According to HSE06@PBE, a trigonal Te(0001) slab [P3_121] (6.0 Å slab) has an ionization potential of 5.82 eV. Measurements on Te (P3121) find an ionisation energy of 4.9 eV (photoemission threshold).
According to rev-vdW-DF2, a sheet of InSe has an ionization potential of 6.20 eV.
At the DFT (PBEsol) level, a CsCl-type KCl(1 1 0) slab (8.1 Å slab) shows an ionization potential of 5.54 eV. Experiment gives KCl (phase not stated) an ionisation energy of 8.6 eV (valence band below vacuum level, electron absorption).
According to DFT (PBEsol), a hexagonal GdCl3(0001) slab (6.1 Å slab) has an ionization potential of 6.96 eV.
At the HSE06@PBE level, a two-dimensional crystal of 2H-WS2 (layer count 4) shows an ionization potential of 5.36 eV. Measurements on WS2 (R3m) find an ionisation energy of 5.74 eV (film, 1 layer).
According to r2SCAN+D3(BJ), a sheet of CdI2-type MgI2 [P-3m1] (2 layers) has an ionization potential of 6.72 eV.
At the HSE06@PBE level, a HfGeO4(1 0 0) slab [I-4m2] (3.8 Å slab) shows an ionization potential of 9.07 eV.
According to HSE06+D3(BJ), the (0001) surface of SnO2 [P3121] (8.3 Å film) has an ionization potential of 8.59 eV. Experimentally, SnO2 (P42/mnm) has an ionisation energy of 7.9 eV (valence band maximum relative to vacuum).
According to rev-vdW-DF2, a two-dimensional crystal of SnPbO2 [P2_1/m] (layer count 2) has an ionization potential of 4.50 eV.
At the HSE03 level, an InBNP(11-20) slab [P3m1] (10.1 Å slab) shows an ionization potential of 4.86 eV.
According to DFT (PBE), a (0001)-oriented film of Cu3AgO2 (~12 Å thick, indexed on the ordered crystal's axes) has an ionization potential of 5.33 eV.
According to HSE06@PBE, a sheet of YInSSe2 [R3m] (1 layer) (remark: doubtful) has an ionization potential of 7.45 eV.